Computed values

Compound & Symmetry & System & Method & Remark & Calculated VBM–CBM gap [eV] & measured \\
\hline
calcium pyroniobate & P-1 & - & hybrid DFT (HSE06) & - & 5.74 & Ca2Nb2O7 (phase not stated): band gap = 4.3 eV (powder) \\
intermetallic KTlBi & C2/m & - & DFT (r2SCAN) & - & 0.00 & - \\
silver cobalt indium selenide AgCo4InSe8 & F-43m & - & DFT (r2SCAN) & - & 0.44 & - \\
potassium niobium oxide & Amm2 & - & hybrid DFT (HSE06) & - & 3.33 & - \\
Ba2CdAs2 & Cmc21 & - & HSE06+D3 & - & 1.18 & - \\
intermetallic Ti2Re & P-3m1 & - & DFT (r2SCAN) & - & 0.00 & - \\
lead tin telluride Pb3SnTe4 & Pm-3m & - & hybrid DFT (HSE06) & without spin-orbit coupling & 0.36 & - \\
rubidium samarium selenide RbSmSe4 & P4/nbm & - & hybrid DFT (HSE06) & 4f levels left out & 1.30 & - \\
Cd5SeS4 & I-4 & - & hybrid DFT (HSE06) & - & 2.00 & - \\
BaSe2S & P-42_1m & - & hybrid DFT (HSE06) & - & 1.92 & - \\
GaSiO3 & P-31m & start: r²SCAN & GW (G₀W₀@r2SCAN) & - & 6.68 & - \\
Ag2SiP2 & I-42d & - & hybrid DFT (HSE06) & - & 0.74 & - \\
copper magnesium bromide Cu2MgBr4 & I-42m & - & hybrid DFT (HSE06) & - & 3.14 & - \\
magnesium vanadium oxide Mg5VO6 & C2/m & - & hybrid DFT (HSE06) & - & 3.31 & - \\
intermetallic TaMnPd6 & P4/mmm & - & DFT (r2SCAN) & - & 0.00 & - \\
gadolinium mercury oxide Gd2HgO4 & C2/m & - & hybrid DFT (HSE06) & - & 3.71 & - \\
rubidium lanthanum sulfide RbLaS4 & P4/nbm & - & hybrid DFT (HSE06) & - & 2.32 & - \\
Bi2SiO5 & Cmc21 & - & DD-r2SCANH with spin-orbit coupling & - & 4.48 & - \\
tristrontium magnesium disilicate & C2/c & - & hybrid DFT (HSE06) & - & 6.58 & Sr3MgSi2O8 (monoclinic P21/a, P21/c): band gap = 5.96 eV (powder, diffuse reflectance spectroscopy) \\
HgGa2GeAs4 & I-42m & - & hybrid DFT (HSE06) & - & 0.55 & - \\
Ag2BeSiS4 & Pc & - & hybrid DFT (HSE06) & - & 3.59 & - \\
h-BTO & - & - & DFT (r2SCAN) & - & 2.23 & BaTiO3 (perovskite): band gap = 3.2 eV (approximate, undoped) \\
MgZn2S3 & Cmc21 & - & DD-r2SCANH with spin-orbit coupling & - & 4.58 & - \\
lithium chloride & P6_3mc & - & hybrid DFT (HSE06) & - & 7.33 & LiCl (rock-salt, Fm-3m): band gap = 9.5 eV (approximate) \\
HfSnO4 & P2/c & - & G0W0 with spin-orbit coupling & - & 5.73 & - \\
stannite CZGS & I-42m & - & an optimally tuned hybrid with spin-orbit coupling & - & 1.79 & band gap = 2.25 eV (stannite, 300 K, direct) \\
K3BrCl2 & P-3m1 & - & hybrid DFT (HSE06) & - & 5.86 & - \\
Ag2CdSiTeSe3 & P1 & - & r2SCANh & - & 1.70 & - \\
mercury beryllium indium telluride Hg4BeIn2Te8 & I-4m2 & - & hybrid DFT (HSE06) & - & 1.15 & - \\
bismuth scandium selenide BiScSe3 & P2_1/m & - & DD-r2SCANH with spin-orbit coupling & - & 0.96 & - \\
polar Dion–Jacobson phase CsNdNb2O7 & - & - & DD-r2SCANH & 4f levels left out & 5.05 & CsNdNb2O7 (phase not stated): band gap = 3.64 eV (powder) \\
potassium lithium phosphide KLi2P & P6/mmm & - & hybrid DFT (HSE06) & - & 0.44 & - \\